## Au2Pd3NiIn2 (space group Amm2)
MACE-MPA-0 (machine-learned potential) results
Hill-averaged shear modulus GH: 34.70 GPa
Hill Young's modulus EH: 95.21 GPa
Poisson's ratio from the Hill-averaged bulk and shear moduli: 0.372
polycrystalline P-wave velocity: 3.707 km s⁻¹
transverse sound velocity vt of the polycrystalline aggregate: 1.674 km s⁻¹
Debye temperature ΘD from the average sound velocity: 219.5 K

## Co3Ge2S2 (space group R-3m), [0001], [1-100] shear strain component = +2.25%
DFT (LDA) results
mean density of states in a window of roughly ±0.2 eV centred on EF: 0.614 states/eV per atom
spin polarisation in the vicinity of the Fermi level: 14.03 %
highest spin magnetic moment among all atomic sites: 0.159 μB
E_strained − E_unstrained: 1.679 meV per atom
shear stress τ: 1.846 GPa

## Ni5Li2Sn (space group I4/mmm)
SevenNet-0 (machine-learned potential) results
remark: doubtful: it relaxed to a cell whose proportions differ from the given one's by over 8%; without LO-TO splitting
highest-frequency Γ mode without LO–TO splitting: 510 cm⁻¹

## Ni2SnSb (space group P-6m2)
DFT (r2SCAN) results
cell volume per atom: 17.0 Å3/atom

## Bi2Te3-type In2Te3 (space group R-3m), +4.5% shear strain between [1-100] and [11-20]
r²SCAN+D3(BJ) results
mean density of states in a window of roughly ±0.2 eV centred on EF: 0.241 states/eV per atom
E_strained − E_unstrained: 4.696 meV per atom
shear stress τ: 1.090 GPa

## CrRh (space group Pmma), [010], [001] shear strain component = +3.6%
WC results
mean density of states in a window of roughly ±0.2 eV centred on EF: 1.021 states/eV per atom
average vF: 3.414 10⁵ m/s

## rock-salt CaO
hybrid DFT (HSE06) results
strong optical absorption onset E_onset at 10 μm⁻¹: 5.812 eV
spectral reflectance at 589 nm: 8.688 %
optical constant n at 589 nm: 1.836
imaginary refractive index (589 nm): 0.000
optical constant n at 193 nm: 2.253
imaginary refractive index (193 nm): 0.319
observed: refractive index 1.837 (single crystal, at 589 nm, 298 K)

## Co2B (space group I4/mcm), ε_[110] = -0.5%, uniaxial
hybrid DFT (HSE06) results
remark: doubtful: the cells may differ in a second way, such as a distortion that only some of them made, so their differences needn't come from the stated change
mean density of states in a window of roughly ±0.2 eV centred on EF: 0.161 states/eV per atom
spin polarisation in the vicinity of the Fermi level: -2.89 %
highest spin magnetic moment among all atomic sites: 1.685 μB
E_strained − E_unstrained: -0.014 meV per atom
σ (uniaxial, tension positive): -3.165 GPa
observed: unstrained Co2B (I4/mcm): ordered moment 0.81 μB (single crystal, for Co, magnetometry)